DFT results

## Mg₄Ag₆InHg (space group No. 11), (2,2) superlattice
r2SCAN results
density: 7.979 g/cm³
mean distance to the nearest neighbour: 2.836 Å
lattice constant a: 5.789 Å
lattice constant b: 4.689 Å
lattice constant c: 16.25 Å
β of the conventional cell: 90.26 °

## MoW (space group P4/nmm), 2 + 2 superlattice
PBEsol results
density of states within about 0.4 eV of the Fermi level: 0.586 states/eV per atom
shear modulus (Hill average): 140.1 GPa
Young's modulus (Hill average): 364.0 GPa
Poisson's ratio (Hill average): 0.299
longitudinal speed of sound in a polycrystal: 5.713 km/s
transverse speed of sound in a polycrystal: 3.058 km/s

## TiTe (space group No. 187)
PBEsol results
reflectance at 589 nm: 45.47 %
refractive index at 589 nm: 3.597
extinction coefficient at 589 nm: 2.292
refractive index at 193 nm: 1.743
extinction coefficient at 193 nm: 2.008

## chalcopyrite AgAlS₂
SCAN0 results
calculated band gap: 4.13 eV
experimental value: band gap 3.19 eV (the energy of the direct band-edge exciton, at 300 K, by thermoreflectance spectroscopy, on a single crystal)

## MoRuSi (space group No. 62)
PET-MAD-S 1.6 (machine-learned potential) results
volume: 13.8 Å³ per atom

## BeHgSiGeAs₄ (space group No. 82), (1,1) superlattice
PBEsol results
hole mass (harmonic mean over directions): 0.110 m_e

## AgAuIn₄ (space group No. 127), (2,2) superlattice
r2SCAN results
density: 9.484 g/cm³
mean distance to the nearest neighbour: 2.906 Å
lattice constant a: 6.872 Å
lattice constant c: 11.33 Å
mean distance from Ag to its 10 nearest neighbours: 2.935 Å
mean distance from Au to its 10 nearest neighbours: 2.939 Å

## Sc₄Os₃Ru₃Co₂ (space group No. 166), (1,1) superlattice
BEEF-vdW results
magnetic moment: 0.12 μB per atom

## Mg₄ZnHgAs₄ (space group No. 156), (1,1) superlattice
PET-OMat-S (machine-learned potential) results
volume: 21.4 Å³ per atom

## L12 TiIr₃
PBEsol results
formation energy: -0.73 eV per atom

## CdHgSe₂ (space group No. 166)
r2SCAN+rVV10 results
remark: doubtful: it includes the strain energy of another functional's geometry
formation energy: -0.36 eV per atom

## BaSrEuBi2 (space group P2/m), 1 + 1 superlattice
r2SCAN+SOC results
density of states within about 0.4 eV of the Fermi level: 1.029 states/eV per atom
largest spin moment on one atom: 6.571 μB
largest orbital moment on one atom, in size: 0.171 μB